* In6As5N in P31m: DFT-r2SCAN atomic volume 25.8 Å³ per atom
* VSnSe4 in P2/m: DFT (LDA) electronic density of states near the Fermi level (within about 0.2 eV) 0.575 states/eV per atom, spin polarisation near the Fermi level 17.68 %, maximum local spin moment 0.522 μB
* ordered Hf0.2Zr0.8Se2 in R-3m: MACE-MPA-0 (machine-learned potential) atomic volume 22.1 Å³ per atom
* ordered Zr0.5Ti0.5N in R-3m, biaxially strained by -1% in the (0001) plane: DFT (LDA) out-of-plane strain normal to (0001) 0.870 %
* PtCo3Ge2Si2 in Pm, -1% uniaxial strain along [001]: DFT-r2SCAN maximum first-shell Co–neighbour separation r_max 2.898 angstrom, strain averaged over the two transverse directions 0.336 %
* GeSe, two-dimensional crystal: DFT-PBEsol (remark: doubtful) electron band mass 0.12 m₀
* TiMoS4 in P-6m2: GFN1-xTB (tight binding) (remark: doubtful: it relaxed to a cell whose proportions differ from the given one's by over 8%) compression modulus 54 GPa
* monoclinic InSe: HSE06@PBE calculated bandgap energy 1.11 eV [observed: InSe (layered bulk crystal, polytype not specified, R3m): band gap = 1.35 eV (optical transmission)]
* InAg3O2 in Cmce: PBE+D3(BJ) electronic density of states near the Fermi level (within about 0.4 eV) 0.119 states/eV per atom
* simple cubic Sb, relaxed from Pm-3m: DFT (LDA) electronic density of states near the Fermi level (within about 0.4 eV) 0.491 states/eV per atom
* zinc-blende CdTe in F-43m, +1.2% uniaxial strain along [110]: revPBE orientationally averaged effective hole mass (harmonic average) 0.167 m₀ [observed: unstrained CdTe (zincblende, F-43m): hole mass = 0.63 m_e (300 K)]
* ordered Sc0.5Al0.5N in P4/mmm, biaxially strained by +0.8% in the (110) plane: DFT-PBE atomic volume 10.3 Å³ per atom
* RbMg2AsSe in I-4m2: DFT (LDA) electron band mass 0.13 m₀
* Ta3Mg in Pm-3n: PET-OMAD-S (machine-learned potential) (remark: doubtful: the cell is unstable against strain in DFT) compression modulus 150 GPa
* MgFeGeO4 in Pnma: PBE+U atomic volume 11.7 Å³ per atom
* VSeTe, two-dimensional crystal, +0.5% in-plane biaxial strain: AM05 maximum local spin moment 1.216 μB
* WMoS2Se2 in P3m1, +3% biaxial strain parallel to (0001), zero out-of-plane strain: DFT (LDA) calculated bandgap energy 0.38 eV [observed: WMoS2Se2 (alloy, P63/mmc): optical gap = 1.74 eV (nanostructure, UV-Vis absorbance)]
* ordered Si0.5Ge0.5 in I-4m2, +1% axial strain in the [110] direction: MACE-MPA-0 (machine-learned potential) (remark: without LO-TO splitting) highest Γ-point phonon frequency 412 cm-1 [observed: Si0.5Ge0.5 (diamond-type random alloy, Fd-3m): highest zone-centre phonon = 490 cm⁻¹ (film, 300 K, Raman scattering)]
* pseudobrookite Fe2TiO5, biaxially strained by +1.5% in the (100) plane: DFT-PBEsol atomic volume 11.4 Å³ per atom [observed: unstrained Fe2TiO5 (Cmcm): volume = 11.32 Å³/atom (diffraction)]
* W2Si3C5 in I-4m2: PET-OMAD-S (machine-learned potential) (remark: without LO-TO splitting) highest Γ-point phonon frequency 842 cm-1
* LiMnAu2 in Fm-3m, under an applied pressure of 2 GPa: LAK electronic density of states near the Fermi level (within about 0.2 eV) 0.356 states/eV per atom, avg. Fermi velocity vF 9.444 10⁵ m/s, spin polarisation near the Fermi level -25.60 %, maximum local spin moment 4.263 μB
* WReS3Te, sheet: r2SCAN+SOC (remark: doubtful) electron work function 4.39 eV
* CSi3 in R-3m: DFT-PBEsol atomic volume 15.4 Å³ per atom
* ScSbSe2Te in R3m: PBE+D3(BJ) electron band mass 0.54 m₀